ScPb3Se4 (Pm-3m, no. 221) by GGA-PBE (remark: doubtful) → electronic density of states near the Fermi level (within about 0.4 eV) 0.544 states/eV per atom
Ti2AlB6 (R-3m, no. 166) by GGA-PBEsol → V/N 8 Å³/atom
delafossite CuAlO2 (R-3m, no. 166) by GGA-PBEsol → V/N 10 Å³/atom [experimental value: volume 10.04 Å³/atom (diffraction)]
half-Heusler ScNiSb, (111) in-plane biaxial strain of +0.5% by GGA-PBEsol → calculated E_g (direct) 1.278 eV
BaCuSF (P4/nmm, no. 129) by LDA (VWN) → average electron effective mass 0.49 mₑ
L12 YPt3 (Pm-3m, no. 221), (001) in-plane biaxial strain of +2%, no out-of-plane cell relaxation by GGA-PBE → calculated bandgap energy 0.0 eV
NaCl-type SnSe by DFT-LDA (remark: without LO-TO splitting) → highest phonon wavenumber at q = 0 (without LO–TO splitting) 41 cm^-1
YScIn2N4 (P4mm, no. 99) by r2SCAN meta-GGA → V/N 13 Å³/atom
Mg3Sb2 (P-3m1, no. 164) by GGA-PBEsol (remark: without LO-TO splitting) → highest phonon wavenumber at q = 0 (without LO–TO splitting) 246 cm^-1
γ-TiAl (P4/mmm), at 6 GPa by EAM (force field) → minimum optical phonon frequency ω_min at the Γ point (imaginary modes negative) 300.6 cm^-1
YAlN2 (P3m1) by GGA-PBEsol → Debye temperature from elastic wave velocities 439.4 K
Al3P2Sb (I-4m2, no. 119) by GGA-PBEsol → V/N 23 Å³/atom
RuAl (P-6m2, no. 187) by WC → electronic density of states near the Fermi level (within about 0.2 eV) 0.549 states/eV per atom, mean Fermi speed 6.075 10⁵ m/s, Drude ħω_p (rms average over x, y and z) 7.245 eV, basal-plane Drude plasma energy ħω_p 5.217 eV, bare c-axis plasma frequency ω_p,c 10.15 eV, direction-averaged ρλ 7.848 10⁻¹⁶ Ω m²
Li2CN2 (I4/mmm, no. 139), (001) in-plane biaxial strain of +3%, no out-of-plane cell relaxation by PET-MAD-S 1.6 (machine-learned potential) → strain-induced change in total energy 5.787 meV per atom, average in-plane stress (σ_xx + σ_yy)/2 (tensile > 0) 2.505 GPa
BeZn2S3 (P3m1, no. 156) by GGA-PBEsol → m_h* (harmonic average over directions) 0.429 mₑ, G_Hill 40.15 GPa, isotropic Young's modulus in the Voigt–Reuss–Hill (VRH) scheme 103.8 GPa, c11 140.5 GPa, c12 55.35 GPa
Hf2CN (P4/mmm) by GGA-PBE → V/N 12 Å³/atom